Calculated properties

B20 FeSi / PET-MAD-S 1.6 (machine-learned potential) / shear modulus (VRH average): 133.9 GPa / Hill Young's modulus E_H: 332.9 GPa / single-crystal elastic constant C11: 375.1 GPa / single-crystal elastic constant C12: 136.4 GPa / single-crystal elastic constant C44: 144.6 GPa / ν_H: 0.243; vs observed: shear modulus = 116.5 GPa (ultrasonic interferometry with synchrotron X-rays), Young's modulus = 310 GPa, C11 = 316.7 GPa (single crystal, 300 K), C12 = 113 GPa (single crystal, 300 K), C44 = 139.2 GPa (single crystal, 6.5 K, ultrasonic pulse-echo)
BaZrO₃ (space group Pm-3m), on the lattice of BaMoO3 / PBEsol / shear modulus (VRH average): 133.2 GPa / Hill Young's modulus E_H: 342.0 GPa / single-crystal elastic constant C11: 520.8 GPa / single-crystal elastic constant C12: 135.4 GPa / single-crystal elastic constant C44: 103.6 GPa; vs observed: unstrained BaZrO3 (Pm-3m): Young's modulus = 240.5 GPa (polycrystal, 96% dense, 298 K); unstrained BaZrO3 (cubic perovskite, Pm-3m): shear modulus = 103 GPa
Nb2CSi (space group R-3m) / PET-MAD-S 1.6 (machine-learned potential) / shear modulus (VRH average): 83.04 GPa / Hill Young's modulus E_H: 218.4 GPa / single-crystal elastic constant C11: 287.0 GPa / single-crystal elastic constant C12: 125.4 GPa / single-crystal elastic constant C13: 163.2 GPa / single-crystal elastic constant C33: 303.1 GPa
Mg₂SnGeO₆ (space group R3) / rigid-ion Morse (force field) / shear modulus (VRH average): 78.96 GPa / Hill Young's modulus E_H: 204.3 GPa / single-crystal elastic constant C11: 328.7 GPa / single-crystal elastic constant C12: 130.4 GPa / single-crystal elastic constant C13: 85.16 GPa / single-crystal elastic constant C33: 251.3 GPa